DFT results

Ruddlesden-Popper Sr₂TiO₄ (space group I4/mmm, no. 139) / r2SCAN+D3(BJ)-ATM / static dielectric constant ε0: 52.7; vs experiment: static permittivity 42 (polycrystal, microwave dielectric measurement)
Mg₂LuNbO₆ (magnesium lutetium niobium oxide) (space group R3, no. 146) / r2SCAN / static dielectric constant ε0: 17.1
ordered ZnTe₀.₂₅Se₀.₇₅ (space group P4̄3m, no. 215) / PBEsol (remark: doubtful) / static dielectric constant ε0: 10.9
ZnTe (zinc telluride) (space group F4̄3m, no. 216), -1.6% uniaxial strain parallel to [111] / r2SCAN / static dielectric constant ε0: 10.4; vs experiment: unstrained ZnTe (zincblende, F-43m): static permittivity 9.7 (300 K)
Rb2CdZrO4 (space group I-4) / r2SCAN+D3(BJ) / static dielectric constant ε0: 9.4
zinc-blende CdS / PBEsol (remark: doubtful) / static dielectric constant ε0: 9.9; vs experiment: CdS (P63mc): static permittivity 8.9 (300 K)
In3GaTeS3 (space group Pm), +1% biaxial strain in the (001) plane / PBEsol (remark: doubtful) / static dielectric constant ε0: 23.6
LiRhS₂ (lithium rhodium sulfide) (space group P3̄m1, no. 164), applied [0001]–[11̄00] shear of +4.5% / r2SCAN+D3(BJ) / static dielectric constant ε0: 16.8
MgHgS2 (space group Pmc21) / SOGGA11 / static dielectric constant ε0: 12.3
chlorargyrite (AgCl), +0.8% uniaxial strain parallel to [111] / PBEsol / static dielectric constant ε0: 12.4; vs experiment: unstrained AgCl (rock salt (B1), Fm-3m): static permittivity 12.3 (at 1 MHz)
FrAgCu2Se2 (space group C2/m), +2% biaxial strain in the (010) plane / r2SCAN / static dielectric constant ε0: 6.7
AgScGeO₄ (space group I4̄, no. 82) / r2SCAN / static dielectric constant ε0: 7.4
stannite Cu₂ZnSiS₄ (space group I4̄2m, no. 121) / r2SCAN / static dielectric constant ε0: 9.1
ordered In₁.₂₅Ga₀.₂₅Al₀.₅O₃ (space group P1, no. 1), +3% (100) biaxial strain, out-of-plane dimension fixed / r2SCAN / static dielectric constant ε0: 13.9
In2SSe2 (space group Cc) / r2SCAN / static dielectric constant ε0: 12.9
ZnCN₂ (space group I4̄m2, no. 119) / r2SCAN / static dielectric constant ε0: 6.7